Calculated properties

We ran GW (G₀W₀@PBEsol) on 2H-SiC (P63mc) (+1.6% biaxial strain in the (11-20) plane, other dimensions held) and found that its theoretical smallest direct gap is 4.937 eV. In the lab, unstrained SiC (cubic, F-43m) shows a smallest direct gap of 6.0 eV (300 K). When GeSi3 (P3m1) (-1.6% biaxial strain in the (0001) plane) is calculated with HSE06, the theoretical smallest direct gap is 1.726 eV. When marcasite-type OsAs₂ is calculated with B3PW91, the theoretical smallest direct gap is 2.052 eV. When cristobalite-type germanium(IV) oxide (P4₁2₁2) is calculated with HSE06@PBE, the theoretical smallest direct gap is 5.303 eV. Experimentally, GeO2 (rutile, P42/mnm) has a band gap of 4.68 eV (10 K, optical absorption).